Computed values

calcium titanium iron oxide (Ca<sub>2</sub>TiFeO<sub>6</sub>) [P4/mmm, No. 123]
functional: DFT-PBE
net magnetic moment μ: 0.33 Bohr magnetons per atom

LiAgSnNi3O8 [R3m]
functional: DFT-PBEsol
net magnetic moment μ: 0.13 Bohr magnetons per atom

MnVO4 [P21/c], +1.6% biaxial strain in the (010) plane
functional: DFT-PBE
net magnetic moment μ: 0.67 Bohr magnetons per atom

Mn<sub>2</sub>SSe [R-3m, No. 166]
functional: DFT-PBE
net magnetic moment μ: 0.00 Bohr magnetons per atom

thallium lead chromium fluoride (TlPbCrF<sub>6</sub>) [P-31c, No. 163]
functional: DFT-r2SCAN
net magnetic moment μ: 0.33 Bohr magnetons per atom

intermetallic GdPtBi [F-43m, No. 216]
functional: DFT-PBE
net magnetic moment μ: 2.33 Bohr magnetons per atom
observed: saturation moment per atom = 2.167 μB (single crystal, in a saturating field, 1.4 K, high-field magnetisation)

MnTe (manganese monotelluride) [P6<sub>3</sub>/mmc, No. 194], +6.75% shear, axes [11-20] and [0001]
functional: DFT-PBE
net magnetic moment μ: 0.00 Bohr magnetons per atom

intermetallic MnFeNi<sub>6</sub> [P4/mmm, No. 123]
functional: DFT-PBEsol
net magnetic moment μ: 1.20 Bohr magnetons per atom

titanium chromium nitride (Ti<sub>2</sub>CrN<sub>3</sub>) [P-3m1, No. 164], +2.25% shear, axes [1-100] and [0001]
functional: SCAN
net magnetic moment μ: 0.43 Bohr magnetons per atom

manganese tin telluride (MnSnTe<sub>3</sub>) [R3, No. 146]
functional: DFT-PBE
net magnetic moment μ: 0.63 Bohr magnetons per atom

cementite (triiron carbide) [Pnma, No. 62], ε = +2% along [001], all other strain components zero
functional: DFT-PBE
net magnetic moment μ: 1.44 Bohr magnetons per atom
observed: unstrained Fe3C (cementite, Pnma): saturation moment per atom = 1.2 μB (291 K, average per Fe atom at 18 C)

Hf2NbTiO8 [P-4m2]
functional: DFT-PBEsol
net magnetic moment μ: 0.04 Bohr magnetons per atom

Fe2CoNiB2 [Fmm2], +2.25% biaxial strain in the (001) plane
functional: DFT (LDA)
remark: doubtful
net magnetic moment μ: 0.67 Bohr magnetons per atom

strontium lead ruthenium oxide (SrPbRu<sub>2</sub>O<sub>6</sub>) [I-42m, No. 121]
functional: WC
net magnetic moment μ: 0.29 Bohr magnetons per atom

WVO4 [Cmmm], spins alternating (110) planes
functional: vdW-DF2
net magnetic moment μ: 0.00 Bohr magnetons per atom

nickel sodium fluoride (NiNaF<sub>3</sub>) [Pm-3m, No. 221], at the lattice parameters of NiHgF<sub>3</sub>
functional: DFT-PBEsol
remark: doubtful
net magnetic moment μ: 0.00 Bohr magnetons per atom
observed: unstrained NiNaF3 (phase not stated): saturation moment per atom = 0.0118 μB (in a saturating field, 77 K, weak ferromagnetic moment of canted antiferromagnet)

WVS4 [P-6m2], -1.5% biaxial strain in the (10-10) plane
functional: PBE+D3(BJ)
net magnetic moment μ: 0.11 Bohr magnetons per atom

chromium manganese boride (CrMnB<sub>8</sub>) [P2/m, No. 10]
functional: DFT-PBEsol
net magnetic moment μ: 0.05 Bohr magnetons per atom

iron cobalt boride (FeCoB<sub>2</sub>) [P2<sub>1</sub>/m, No. 11]
functional: DFT-PBE
net magnetic moment μ: 0.27 Bohr magnetons per atom

intermetallic TiCoAl<sub>2</sub> [I4/mmm, No. 139]
functional: r2SCAN+rVV10
net magnetic moment μ: 0.37 Bohr magnetons per atom

Ni2H [R-3m], +1% uniaxial strain along [0001], other dimensions held
functional: DFT-PBE
net magnetic moment μ: 0.14 Bohr magnetons per atom

intermetallic LaVZn<sub>2</sub> [P4/mmm, No. 123], at the lattice parameters of LaMnZn<sub>2</sub>
functional: DFT-PBEsol
net magnetic moment μ: 0.37 Bohr magnetons per atom

scandium cobalt hafnium germanide (Sc<sub>2</sub>CoHfGe<sub>3</sub>) [Pnma, No. 62]
functional: DFT-PBE
net magnetic moment μ: 0.00 Bohr magnetons per atom

MnCl<sub>2</sub> (manganous chloride), free-standing 2D crystal, at the lattice parameters of CoCl<sub>2</sub>
functional: rVV10
net magnetic moment μ: 1.67 Bohr magnetons per atom

intermetallic GdCu<sub>5</sub>Sn [Pnma, No. 62]
functional: PBE+U
net magnetic moment μ: 0.00 Bohr magnetons per atom

VHf2NbO8 [I-4], on the lattice of AlHf2NbO8
functional: TPSS
net magnetic moment μ: 0.17 Bohr magnetons per atom

cadmium iron telluride (CdFeTe<sub>2</sub>) [P-4m2, No. 115], (001) in-plane biaxial strain of +2%
functional: DFT-PBE
net magnetic moment μ: 0.00 Bohr magnetons per atom

barium iron hafnium oxide (BaFe<sub>2</sub>HfO<sub>6</sub>) [R3, No. 146], (0001) in-plane biaxial strain of -3.6%
functional: PBE+U
net magnetic moment μ: 0.00 Bohr magnetons per atom

AlVN<sub>2</sub>H [P-6m2, No. 187]
functional: DFT-PBE
net magnetic moment μ: 0.15 Bohr magnetons per atom

NiP [P63/mmc], on the lattice of NiAs
functional: DFT-PBEsol
net magnetic moment μ: 0.00 Bohr magnetons per atom

iron zinc germanide (Fe<sub>6</sub>ZnGe) [P2/m, No. 10]
functional: WC
net magnetic moment μ: 1.71 Bohr magnetons per atom

MnTi<sub>2</sub>O<sub>4</sub> spinel
functional: TPSS
net magnetic moment μ: 0.47 Bohr magnetons per atom